DFT results

With HSEsol, we obtain for orthorhombic MgAuSeI in Pmc21 a calculated smallest direct gap of 3.88 eV, a calculated band gap with SOC of 3.59 eV, a mass per unit volume of 5.57 g/cm^3 and a formation energy with respect to competing phases of 89 meV per atom.
Calculations on monoclinic K6NaGeVO8 in P21 with HSE06 yield a calculated smallest direct gap of 4.63 eV, a mass per unit volume of 2.68 g/cm^3 and a formation energy with respect to competing phases of 31 meV per atom.
With HSE06, we obtain for BaLa2In2O7 in P42/mnm a calculated smallest direct gap of 4.09 eV and a calculated band gap with SOC of 4.08 eV.
Calculations on monoclinic Nb3V3O8 in P21 with r²SCAN+U yield a calculated smallest direct gap of 1.07 eV.
Calculations on tetragonal CuAu2TaSe4 in P-42m with HSE06 yield a calculated smallest direct gap of 2.04 eV.
With HSE06, we obtain for IrSiS in P21/c a calculated smallest direct gap of 1.55 eV and a calculated band gap with SOC of 0.46 eV.
With r2SCAN, we obtain for Cs2HgCd2Te3S in C2 (no spin) a calculated smallest direct gap of 1.79 eV.
Calculations on B1 PbTe with HSE06 yield a calculated smallest direct gap of 1.19 eV, a calculated band gap with SOC of 0.23 eV, a mass per unit volume of 8.01 g/cm^3 and a formation energy with respect to competing phases of -272 meV per atom. Experimentally, it has a smallest direct gap of 0.32 eV (rocksalt, 300 K, direct), a band gap of 0.19 eV (rock salt, 4 K, earlier experiment) and a density of 8242 kg/m³ (cubic, 300 K).